Computed values

SCAN gives KLuO2 [R-3m] a V/N of 15.1 Å³ per atom.
PBEsol+D3(BJ) predicts that Al4N3P [Pmm2, orthorhombic] has a V/N of 12.1 Å³ per atom.
r2SCAN+SOC predicts that HfNb4 [C2/m] has a V/N of 18.8 Å³ per atom.
r²SCAN predicts that Ca2BiBr [R-3m] has a V/N of 33.0 Å³ per atom.
MACE-MPA-0 (machine-learned potential) predicts that InTlNa2Cl4 [P2/m, monoclinic] has a V/N of 28.7 Å³ per atom.
r2SCAN+rVV10 gives ScGeSbTe4 [R3m] (+1.5% biaxial strain in the (0001) plane) a V/N of 30.5 Å³ per atom.
r²SCAN predicts that AgLaO [P4/nmm, tetragonal] has a V/N of 21.4 Å³ per atom.
PBEsol gives ordered Ga0.75Al0.25N [P-43m, cubic] (+1.6% (001) biaxial strain) a V/N of 11.3 Å³ per atom.
MS0 gives half-Heusler IrHfAs a V/N of 18.5 Å³ per atom.
SevenNet-0 (machine-learned potential) predicts that AlGa2InN2As2 [Cm, monoclinic] (remark: doubtful: it relaxed to a cell whose proportions differ from the given one's by over 8%) has a V/N of 17.9 Å³ per atom.
PET-OMAD-S (machine-learned potential) predicts that In4P2AsSb [P3m1, trigonal] (-2% (0001) biaxial strain) has a V/N of 27.5 Å³ per atom.
HSEsol gives CuPtW [I4mm, tetragonal] a V/N of 13.8 Å³ per atom.
HSE06+D3(BJ) gives nickel diselenide [P-3m1, trigonal] a V/N of 16.8 Å³ per atom. Experiment gives NiSe2 (Pa-3) a volume of 17.67 Å³/atom (diffraction).
GFN1-xTB (tight binding) predicts that MoZrS4 [Cm, monoclinic] (remark: doubtful: it relaxed to a cell whose proportions differ from the given one's by over 8%) has a V/N of 19.4 Å³ per atom.
r2SCAN+rVV10 predicts that LiCsGeF6 [P312, trigonal] (-3% (0001) biaxial strain) has a V/N of 15.6 Å³ per atom.
r²SCAN predicts that ordered AlAs0.75Sb0.25 [Pmm2, orthorhombic] has a V/N of 24.4 Å³ per atom.
HSE06 predicts that Ca2RbCl5 [Immm, orthorhombic] has a V/N of 27.7 Å³ per atom.
r²SCAN predicts that SnGe5Se5Te [P3m1, trigonal] has a V/N of 25.2 Å³ per atom.
r²SCAN predicts that NbIr3 [Pm-3m] has a V/N of 14.9 Å³ per atom. Experiment gives it a volume of 14.75 Å³/atom (diffraction).
PBEsol predicts that CuRuZr4 [Cmmm, orthorhombic] (+0.5% (100) biaxial strain) has a V/N of 18.7 Å³ per atom.
HSE06 gives SnO2 [Ima2] a V/N of 27.7 Å³ per atom. Experiment gives SnO2 (P42/mnm) a volume of 11.92 Å³/atom (diffraction).
r²SCAN gives Ir2InPb [P4/mmm] a V/N of 17.9 Å³ per atom.
PBEsol gives Zn2Hg2CdSe5 [I-4m2, tetragonal] (+2% (001) biaxial strain) a V/N of 26.3 Å³ per atom.
r²SCAN gives ZnIrSr2C [P4/mmm, tetragonal] a V/N of 23.2 Å³ per atom.
rigid-ion Morse (force field) gives Ni2GeO4 [Fd-3m] (-2% biaxial strain in the (001) plane) a V/N of 9.9 Å³ per atom.
PBEsol predicts that ScAuO2 [R-3m] has a V/N of 13.6 Å³ per atom.
B3PW91 gives AlCd2CuS4 [I-4, tetragonal] a V/N of 22.0 Å³ per atom.
LDA predicts that PdNb3 [Cmmm, orthorhombic] has a V/N of 16.2 Å³ per atom.
r²SCAN predicts that PdSe2F [C2221, orthorhombic] (+1% uniaxial strain parallel to [100]) has a V/N of 19.1 Å³ per atom.
PET-OMAD-S (machine-learned potential) gives GaIn2Ag3O6 [C2/m, monoclinic] a V/N of 13.7 Å³ per atom.
MACE-MPA-0 (machine-learned potential) predicts that Ir2CaC2 [Fddd, orthorhombic] has a V/N of 14.1 Å³ per atom.
bond-order (force field) predicts that wurtzite cadmium(II) telluride [P63mc, hexagonal] (+0.5% uniaxial strain parallel to [0001]) has a V/N of 34.2 Å³ per atom. Experiment gives unstrained CdTe (F-43m) a volume of 34.01 Å³/atom (diffraction).